Simulation summary

SevenNet-0 (machine-learned potential) run on GaIn3AlN5 [R3m], on the lattice of ScIn3AlN5 finished: shear modulus (VRH average) = 59.67 GPa, E_VRH = 152.0 GPa, elastic constant C11 = 199.8 GPa, elastic constant C12 = 71.94 GPa, elastic constant C13 = 55.75 GPa, elastic constant C33 = 244.5 GPa
PBEsol+DMFT run on rhombohedral BiFeO3 [R3c], +2% biaxial strain in the (11-20) plane finished: largest local d moment surviving at long times in the paramagnet = 4.696 Bohr magnetons, maximum equal-time d-shell moment = 4.723 Bohr magnetons
PET-OMat-S (machine-learned potential) run on CdNa2S3SeSi [Cmc21] finished: heat of formation = -0.86 eV per atom
SG4 run on Ba2SrWS6 [C2/m] (remark: doubtful) finished: orientationally averaged effective hole mass (harmonic average) = 0.386 m_e
r2SCAN+rVV10 run on SeSn3Te2 [P-3m1] finished: density = 6.355 g/cc, ⟨dNN⟩ = 3.088 Å, lattice parameter along the a axis = 4.402 Å, c = 10.75 Å, mean radius of the first coordination shell around the tin site = 3.102 Å
vdW-DF-cx run on Cu2NiPd3 [P4/mmm] finished: magnetic moment per atom = 0.22 Bohr magnetons per atom
vdW-DF2 run on TiNi3SiGe [P-6m2], at 4 GPa finished: density of states within about 0.2 eV of the Fermi energy = 0.762 states/eV per atom
DFT (PBEsol) run on S5Tl2 [C2/m] finished: atomic volume = 23.1 Å³/atom [observed: S5Tl2 (P212121): volume 25.97 Å³/atom (diffraction)]
MACE-MPA-0 (machine-learned potential) run on Co6MoNb [P4/mmm] finished: heat of formation = -0.03 eV per atom
SevenNet-l3i5 (machine-learned potential) run on AgAlSc4Se8 [P-42m], under uniaxial strain of +2.4% in the [100] direction, other dimensions fixed finished: E(ε) − E(0) = 1.340 meV atom⁻¹, uniaxial stress (tension positive) = 0.612 GPa
optB86b-vdW run on C3NVZr3 [R3m] finished: calculated electronic band gap = 0.00 eV
GFN1-xTB (tight binding) run on Cu7Ag [Fm-3m] finished: shear modulus (VRH average) = 22.42 GPa, E_VRH = 61.65 GPa, elastic constant C11 = 101.0 GPa, elastic constant C12 = 72.84 GPa, elastic constant C44 = 30.61 GPa, Hill-averaged Poisson ratio = 0.375
SOGGA run on Mo2Se4Te2W [P3m1], under uniaxial strain of +3.6% in the [11-20] direction, other dimensions fixed finished: orientationally averaged effective hole mass (harmonic average) = 0.661 m_e
DFT (r2SCAN) run on Cd3S3Se4Zn4 [R3m] finished: heat of formation = -0.60 eV per atom
rev-vdW-DF2 run on CMgN2 [R-3m], under uniaxial strain of -3% in the [0001] direction, other dimensions fixed finished: electron effective mass m* = 0.97 m_e
PET-OMat-S (machine-learned potential) run on CsP2TlZn2 [P-3m1] finished: elastic constant C44 = 10.57 GPa, Hill-averaged Poisson ratio = 0.281, vL (polycrystal) = 3.354 km s⁻¹, S-wave velocity of the polycrystalline material = 1.850 km s⁻¹, Debye temperature (elastic) = 205.3 K
r2SCAN+rVV10 run on Ag4Nb [R-3m] finished: density of states within about 0.2 eV of the Fermi energy = 0.493 states/eV per atom
DFT (PBEsol) run on BeCu2S4Zr [I-42m] finished: atomic volume = 17.9 Å³/atom
MS-B86bl run on rock-salt CTa, under biaxial strain of -1.2% in the (111) plane finished: density of states within about 0.2 eV of the Fermi energy = 0.294 states/eV per atom, mean Fermi speed = 10.07 10⁵ m/s, E(ε) − E(0) = 6.705 meV atom⁻¹, average in-plane stress (tensile positive) = -8.152 GPa
hybrid DFT (HSE06) run on CdZn4Se5 [I-4m2] finished: heat of formation = -0.84 eV per atom
PET-OMAD-S+D3(BJ) (machine-learned potential) run on C8H4N2S2 [P21/c] (remark: without LO-TO splitting) finished: highest-frequency Γ mode without LO–TO splitting = 3104 cm⁻¹
DFT (PBEsol) run on Li2MgSiTe4 [I-42m] finished: heat of formation = -0.57 eV per atom
DFT (PBEsol) run on CdCr2GeO6 [R3] finished: heat of formation = -1.68 eV per atom
DFT (PBEsol) run on MoNb11 [Cmmm] finished: compression modulus = 189 GPa